First-principles data

mBJ gives NbBiPb2O6 [#38] a calculated band gap of 2.48 eV.

PET-OMat-S (machine-learned potential) predicts that TiVO4 [#65] has a lowest optical phonon at the zone centre (negative if imaginary) of -89.52 cm⁻¹.

DFT-PBEsol gives Tl3ScC3 [#194] a density of states within about 0.4 eV of the Fermi level of 0.271 states/eV per atom.

Stillinger-Weber (force field) gives ordered ZnS0.2Te0.8 [#160] (+2.4% biaxial strain in the (0001) plane) a volume of 27.3 Å³ per atom.

PET-OMat-S (machine-learned potential) predicts that HgPbSSe [#160] has a lowest optical phonon at the zone centre (negative if imaginary) of 14.01 cm⁻¹.

DFT-PBEsol gives ordered In0.4Ga0.6As [#160] a formation energy of -0.24 eV per atom.

DFT-PBEsol gives an isolated sheet of ordered Sn0.5Ge0.5Se a lattice constant a of 4.069 Å, a lattice constant b of 4.229 Å, a mean distance to the nearest neighbour of 2.601 Å, a height between the outermost atoms of 2.674 Å, a shortest distance from Se to its first shell of neighbours of 2.519 Å and a longest distance from Se to its first shell of neighbours of 3.036 Å.

EAM (force field) predicts that AgAl [Pmmn] (-1.2% biaxial strain in the (010) plane) (remark: doubtful: it relaxed to a cell whose proportions differ from the given one's by over 8%) has a lowest optical phonon at the zone centre (negative if imaginary) of 88.07 cm⁻¹.

DFT-PBEsol predicts that wurtzite AlAs has a volume of 22.9 Å³ per atom. When AlAs (F-43m) is measured, the volume is 22.67 Å³/atom (diffraction).

DFT (LDA) predicts that ZrPCl [#156] (+0.8% biaxial strain in the (0001) plane) has an energy relative to the unstrained cell of 1.180 meV/atom and a mean in-plane stress, positive in tension of 1.062 GPa.

DFT (LDA) predicts that ReMoSe4 [#187] (remark: doubtful: it includes the strain energy of another functional's geometry) has a formation energy of -0.41 eV per atom.

HSE06@PBE predicts that LiAgTa2O6 [R32] (+1.5% biaxial strain in the (0001) plane) has a calculated smallest direct gap of 4.000 eV.

PBEsol+D3 gives MgSiO3 [#155] (-1.2% uniaxial strain along [1-100]) a mean electron effective mass of 0.37 electron masses.

HSEsol predicts that Mn2CaSrO5 [#47] has a calculated band gap of 0.00 eV.

DFT-PBEsol gives Al3InZn2O8 [#166] (+2.4% shear strain between [1-100] and [0001]) a calculated band gap of 2.71 eV.

DFT-PBE predicts that Bi2YO4Cl [#123] (+2.25% uniaxial strain along [001], other dimensions held) (remark: doubtful) has a hole mass (harmonic mean over directions) of 1.060 m_e.